compound & symmetry & system & method & remark & result & measured \\
\hline
Ge$_{8}$SSe$_{3}$Te$_{4}$ & Pm & - & rev-vdW-DF2 & - & hole mass (harmonic mean over directions) 0.281 m_e & - \\
TaZrCN & R3m & - & PET-OMat-S (machine-learned potential) & - & volume 11.8 Å³ per atom & - \\
BaBi$_{2}$ & Cmcm & - & BLYP & - & energy of formation -0.70 eV per atom & - \\
AuAlSSe & Pmn2$_{1}$ & - & MACE-MPA-0 (machine-learned potential) & - & volume 21.3 Å³ per atom & - \\
YScSi2O7 & C2 & +2.4% biaxial strain in the (001) plane & r2SCAN+D3(BJ)-ATM & - & mean electronic relative permittivity 3.223; long-wavelength refractive index (mean over directions) 1.795 & - \\
Pb$_{5}$C$_{4}$Ge & R3m & - & PBEsol & - & volume 21.4 Å³ per atom & - \\
Cs$_{4}$CaNi$_{3}$F$_{12}$ & R-3m & - & PBE+U & - & energy of formation -2.92 eV per atom & - \\
TiSn$_{2}$SSe$_{5}$ & P3m1 & -1.5% strain applied along the [11-20] axis & PET-OMat-S+D3(BJ) (machine-learned potential) & - & energy relative to the unstrained cell 1.534 meV/atom; uniaxial stress, positive in tension -1.421 GPa & - \\
Cs2RbBiF6 & Fm-3m & +0.8% biaxial strain in the (001) plane & PET-OMat-S (machine-learned potential) & - & volume 25.1 Å³ per atom & unstrained Cs2RbBiF6 (Fm-3m): volume = 22.96 Å³/atom (diffraction) \\
PdTe$_{2}$ & Pa-3 & - & MACE-MPA-0 (machine-learned potential) & - & volume 25.1 Å³ per atom & PdTe2 (P-3m1): volume = 23.90 Å³/atom (113 K, diffraction) \\
CuCo$_{2}$Ge$_{2}$ & Pmma & - & PBE & - & calculated gap between filled and empty bands at the mesh's k-points, which can be wider than the band gap (0 if under 0.1 eV) 0.00 eV & - \\
Bi$_{7}$AsTe$_{4}$ & P3m1 & - & WC & doubtful: it includes the strain energy of another functional's geometry & energy of formation -0.07 eV per atom & - \\
Ba2ZrTaO6 & P4/mmm & - & LAK & - & density of states within about 0.2 eV of the Fermi level 0.227 states/eV per atom & - \\
ordered Zr$_{0.5}$Ti$_{0.5}$Si & P2$_{1}$/m & - & r2SCAN & doubtful: it includes the strain energy of another functional's geometry & energy of formation -0.85 eV per atom & - \\
theta-Al2O3 & C2/m & +3% uniaxial strain along [010] & PET-OMAD-S+D3(BJ) (machine-learned potential) & - & energy relative to the unstrained cell 8.635 meV/atom; uniaxial stress, positive in tension 9.650 GPa & - \\
Cs$_{3}$GaCl$_{6}$ & Fm-3m & - & PBE+D3(BJ) & - & energy of formation -1.79 eV per atom & - \\